Formula; Space group; Case; Functional; Remark; Result; measured
ordered Zn0.5Cd0.5Te; P3m1, no. 156; -1.5% uniaxial strain along [11-20]; GGA-PBE; -; "a 4.514 angstrom; c-axis lattice parameter 29.93 angstrom; density 5.505 g cm⁻³; average nearest-neighbor distance ⟨dNN⟩ 2.745 angstrom; shortest bond length from Zn to its first coordination sphere 2.678 angstrom; longest Zn–X distance (X = first-shell neighbor) 2.741 angstrom"; -
CaCdZnSb2; P3m1; +2% biaxial strain in the (0001) plane, other dimensions held; DFT-LDA; -; N(E) within ~0.2 eV of EF 0.056 states/eV per atom; -
Al2BaO6Sn; R32, no. 155; at 7.5 GPa; WC; doubtful: the gap is so narrow that the bands may be inverted; electron effective mass 0.19 m_e; -
ordered Mg0.5Cd0.5Al2O4; F-43m, no. 216; -; SevenNet-0 (machine-learned potential); -; formation energy -2.72 eV/atom; -
GeCrTe3; R-3; -2% biaxial strain in the (0001) plane; SevenNet-l3i5+D3(BJ) (machine-learned potential); -; average volume per atom 26.7 Å³ per atom; unstrained GeCrTe3 (R-3): volume = 27.36 Å³/atom (270 K, diffraction)
Si-I; -; -; SCAN; -; "Hill-averaged Poisson ratio 0.209; empirical-model Hv 10.55 GPa; isotropic aggregate VP 9.017 km/s; transverse sound velocity vt of the polycrystalline aggregate 5.469 km/s; Debye temperature (elastic) 663.4 K"; Poisson's ratio = 0.22 (298 K), Knoop hardness = 1150 kgf/mm² (diamond, 300 K), longitudinal speed of sound = 8.43 km/s (approximate), transverse speed of sound = 5.84 km/s (approximate), Debye temperature = 640 K (diamond, 300 K)
ordered SnS0.5Te1.5; P3m1, no. 156; on the lattice of Mo2STe3; rev-vdW-DF2; -; N(E) within ~0.2 eV of EF 0.647 states/eV per atom; -
In3O6Sc; P-3m1, no. 164; +0.8% uniaxial strain along [11-20]; SevenNet-0+D3(BJ) (machine-learned potential); -; "E(ε) − E(0) 0.302 meV atom⁻¹; uniaxial stress (tension positive) 0.900 GPa"; -